DFT results

Within PBE, Te substituting for Sb (next to 4 In) in In4AlN2Sb3 (Cm) (1 in 9) is found to have a lattice parameter a of 7.193 Å, a b lattice parameter of 4.154 Å, a unit-cell edge length c of 17.88 Å, a mean distance between the dopant and its 4 nearest neighbours of 2.893 Å and a relative change in volume per atom of 0.821 %.

Si-site Ge in Na₂CdSiO₄ (C222₁) (1 of 4 replaced) was studied in r2SCAN, where its lattice parameter a equals 7.860 Å, its b lattice parameter equals 8.233 Å, its unit-cell edge length c equals 7.094 Å, its mean distance between the dopant and its 4 nearest neighbours equals 1.764 Å and its relative change in volume per atom equals 1.499 %.

Within PBEsol, B1 CdS is found to have a V/N of 19.7 Å3/atom. When CdS (F-43m) is measured, the volume is 24.81 Å³/atom (diffraction).

Within r2SCAN, LuF₃ (P3̄m1) is found to have a calculated lowest direct bandgap of 7.408 eV.

Within PBEsol, SrAg₄AsSb (R3m) is found to have a density of electronic states g(E) within roughly 0.4 eV on either side of the Fermi level of 0.156 states/eV per atom.

Ru₂PtAg (P3m1) was studied in MACE-MPA-0 (machine-learned potential), where its modulus of rigidity (Hill average) equals 86.83 GPa, its E_VRH equals 229.6 GPa, its single-crystal elastic constant C11 equals 432.8 GPa, its single-crystal elastic constant C12 equals 163.6 GPa, its single-crystal elastic constant C13 equals 114.5 GPa and its single-crystal elastic constant C33 equals 317.4 GPa.

Te-site I (site 1 of 6) in BiSb₅Te₆ (P3m1) (1 of 18 replaced) was studied in MACE-MPA-0+D3(BJ) (machine-learned potential), where its substitutional energy equals -0.46 eV.

Within r2SCAN, WMoN (P2/m) is found to have a heat of formation of -0.23 eV per atom.

Within PBE+D3(BJ), 4H-Ge (P6₃/mmc) is found to have a calculated highest occupied to lowest unoccupied eigenvalue gap of 0.057 eV.

ZrSi2-type HfGe₂ was studied in TPSS, where its density of electronic states g(E) within roughly 0.4 eV on either side of the Fermi level equals 0.284 states/eV per atom.

The (101) surface of β-BaZn2As2 (I4/mmm) (7.8 Å film) was studied in PBEsol, where its CBM depth below vacuum equals 3.88 eV.

Within HSE06, a sheet of Hf6Se10TeS (remark: doubtful: it includes the strain energy of another functional's geometry) is found to have a mixing enthalpy ΔH_mix with respect to Hf₃Se₅Te and Hf₃Se₅S in the same 2D structure of -1.662 meV per atom.